DFT results

r2SCAN predicts that hexagonal NbKSe2 (P63/mmc, no. 194) has a bulk modulus of 63 GPa. PBEsol gives SrZnO2 (R-3m) a bulk modulus of 65 GPa. PET-OMat-S (machine-learned potential) gives rhombohedral Mn2Ba6N6O (R-3, no. 148) a bulk modulus of 49 GPa. r2SCAN gives cubic GaIr2Fe (Fm-3m, no. 225) (pressurized to 6 GPa) (remark: doubtful) a bulk modulus of 281 GPa. PET-OMat-S (machine-learned potential) predicts that monoclinic Pd2Cr (P21/m, no. 11) has a bulk modulus of 126 GPa. PET-OMat-S (machine-learned potential) gives monoclinic IrFeCaGe2 (C2, no. 5) a bulk modulus of 102 GPa. rVV10 predicts that monoclinic C5H8Cl8Nb2O5 (P21/c, no. 14) has a bulk modulus of 12 GPa. PBEsol predicts that YAgO2 (R-3m) has a bulk modulus of 117 GPa. PET-MAD-S 1.6 (machine-learned potential) gives cubic AgAlKFrCl6 (F-43m, no. 216) a bulk modulus of 32 GPa. PET-MAD-S 1.6 (machine-learned potential) predicts that Rb2CaMgSb2 (Ima2) has a bulk modulus of 20 GPa. PET-OMat-S (machine-learned potential) gives monoclinic MoTa2Ge2Si4 (C2, no. 5) a bulk modulus of 178 GPa. PET-OMAD-S (machine-learned potential) predicts that tetragonal ordered NaCdAs0.5P0.5 (P-4m2, no. 115) has a bulk modulus of 45 GPa. In the lab, Sr2IrO4 (I41/acd) shows a bulk modulus of 162 GPa (20 K, synchrotron powder XRD in a diamond anvil cell with helium). PBEsol predicts that monoclinic distrontium iridium tetroxide (P2/m, no. 10) has a bulk modulus of 87 GPa. PET-OMAD-S (machine-learned potential) predicts that Li4Zn3 (P6/mmm) has a bulk modulus of 37 GPa. PBEsol gives hexagonal CoTi3Zr3SeS (P-6, no. 174) a bulk modulus of 150 GPa. PET-MAD-S 1.6 (machine-learned potential) predicts that Zn6SSeTe4 (Cm) has a bulk modulus of 35 GPa. PBEsol predicts that trigonal ordered In0.5Ga0.25Al0.25As (P3m1, no. 156) (fixed In2GaAlP4 cell) has a bulk modulus of 100 GPa. SevenNet-0 (machine-learned potential) gives SrCaZn4Al4N8 (P1) a bulk modulus of 119 GPa. PET-OMat-S (machine-learned potential) predicts that tetragonal BiNi2Mn (P4/mmm, no. 123) has a bulk modulus of 70 GPa. PET-OMAD-S (machine-learned potential) gives orthorhombic W3Zr (Immm, no. 71) a bulk modulus of 219 GPa. PET-MAD-S 1.6 (machine-learned potential) gives rhombohedral ordered Ba0.5Sr0.5Se0.5Te0.5 (R3m, no. 160) a bulk modulus of 37 GPa. r2SCAN predicts that rhombohedral MoMgN2 (R-3m, no. 166) (fixed MgTiN2 cell) has a bulk modulus of 254 GPa. MACE-MPA-0 (machine-learned potential) predicts that trigonal AgCu4Ir (P3m1, no. 156) has a bulk modulus of 143 GPa. PBEsol gives tetragonal TiPtGeSi (P4mm, no. 99) a bulk modulus of 157 GPa. MACE-MPA-0 (machine-learned potential) predicts that Ca3Au2Cd2Sb4 (P-3m1) has a bulk modulus of 44 GPa. EAM (force field) gives hexagonal Al3AgTi2 (P63/mmc, no. 194) (remark: doubtful: it relaxed to a cell whose proportions differ from the given one's by over 8%) a bulk modulus of 80 GPa. PET-MAD-S 1.6 (machine-learned potential) gives Ba2GaSn2 (Cmc21) a bulk modulus of 29 GPa. PBEsol predicts that tetragonal Ta7CaO9 (P4/mmm, no. 123) (fixed BaTa7O9 cell) has a bulk modulus of 212 GPa. rigid-ion Morse (force field) gives tialite (dialuminium titanium pentaoxide) (remark: doubtful: it relaxed to a cell whose proportions differ from the given one's by over 8%) a bulk modulus of 185 GPa. PET-OMAD-S (machine-learned potential) gives monoclinic Ga7Ge5 (Cm, no. 8) (remark: doubtful) a bulk modulus of 74 GPa. As measured, Sn (β, I41/amd) has a bulk modulus of 58.2 GPa (293 K). PBEsol predicts that simple cubic elemental tin has a bulk modulus of 54 GPa. PET-OMAD-S (machine-learned potential) predicts that orthorhombic PtNb (Pmma, no. 51) has a bulk modulus of 225 GPa.